DFT results

| crystal | symmetry | system | experiment | functional | theoretical energy gap [eV] |
|---|---|---|---|---|---|
| KO<sub>3</sub>Br(11-20) surface | R3m, No. 160 | 6.0 Å thick film | - | HSE06@PBE | 6.29 |
| Ga2Al2PAs3 | Amm2 | - | - | HSE06 | 1.91 |
| W<sub>2</sub>NbTaSSe<sub>7</sub> | Pm, No. 6 | - | - | r2SCAN+D3(BJ) | 0.00 |
| Al<sub>2</sub>In<sub>4</sub>PAs<sub>5</sub> | Cm, No. 8 | - | - | HSE06 | 1.25 |
| LiAlO2 | P41212 | (001) surface, 9.4 Å film | - | HSE06@PBE | 5.52 |
| Ag | - | (10-10) film, about 7 Å thick, with In for the outermost Ag | - | LDA (VWN) | 0.00 |
| Zn<sub>3</sub>S<sub>2</sub>Se(100) surface | Imm2, No. 44 | 5.8 Å thick film | - | PBE0@PBE | 4.07 |
| wurtzite AlP | P63mc | - | AlP (F-43m): band gap = 2.45 eV (300 K) | MS2 | 2.41 |
| ordered GaTe<sub>0.5</sub>Se<sub>0.5</sub> | P-3m1, No. 164 | 2D slab, 2 layers thick | GaTe0.5Se0.5 (alloy, monoclinic, C2/m): band gap = 1.8 eV (nanostructure, photoluminescence) | vdW-DF-cx | 1.10 |
| InScY<sub>2</sub>Ba<sub>4</sub>Se<sub>10</sub> | Cm, No. 8 | - | - | HSE06 | 2.38 |
| Co-Al compound CoAl<sub>2</sub> | I4/mmm, No. 139 | - | - | WC | 0.00 |
| Si<sub>6</sub>GeC<sub>5</sub> | Cm, No. 8 | - | - | PBE | 0.23 |
| Mo<sub>3</sub>ZrSe<sub>3</sub>Te<sub>5</sub> | Pm, No. 6 | - | - | PBE+D3(BJ) | 0.00 |
| VTaNb<sub>4</sub>C<sub>2</sub>N<sub>4</sub> | Cm, No. 8 | - | - | WC | 0.00 |
| BiSb<sub>3</sub>S<sub>6</sub> | - | 2D slab | - | HSE06@PBE | 1.83 |
| SnSb<sub>2</sub>Te<sub>4</sub> | R-3m, No. 166 | 2D slab, 2 layers thick | - | HSE06 | 0.55 |